Calculated properties

* Na2HgO2 (space group I4/mmm), neutral Li interstitial, 25-atom cell, from the pure elements: SevenNet-l3i5+D3(BJ) (machine-learned potential) energy of formation -1.34 eV
* (001) beta-GaAlO3 surface (space group C2/m, monoclinic), 11.2 Å thin film: HSE06@PBE computed electronic band gap 3.12 eV [observed: GaAlO3 (alloy, R-3c): band gap 6.45 eV (film, XPS energy-loss onset)]
* paramelaconite (Cu4O3), neutral vacant copper site (VCu) (2-fold site), calculated in a cell of 28 atoms: DFT-PBE avg. 1NN radial relaxation around the defect (+ outward, − inward) 0.150 angstrom, largest displacement magnitude among host-lattice atoms 0.150 angstrom
* rhombohedral chromium(III) chloride (space group R-3, rhombohedral), two-dimensional structure, thickness of 2 layers: DFT (LDA) ionization potential (IP) 6.32 eV
* LiCaSn (space group P-6m2, hexagonal), zinc incorporated on the lithium sublattice (ZnLi) (3-fold site), 1 of 12 replaced: r2SCAN+rVV10 (remark: doubtful) electronic DOS in a window of about ±0.4 eV centered on the Fermi energy 0.300 states/eV per atom
* (100) magnesium titanate surface (space group C2/m, monoclinic), 19.0 Å thin film: DFT-PBE ionization potential (IP) 7.57 eV
* orthorhombic germanium monosulfide, two-dimensional structure, thickness of 2 layers: rev-vdW-DF2 computed electronic band gap 1.41 eV [observed: GeS (Pnma): band gap 1.6 eV (nanostructure, 60 layers, absorption edge)]
* SnGeSeTe (space group Pm, monoclinic): DFT (LDA) computed electronic band gap 0.15 eV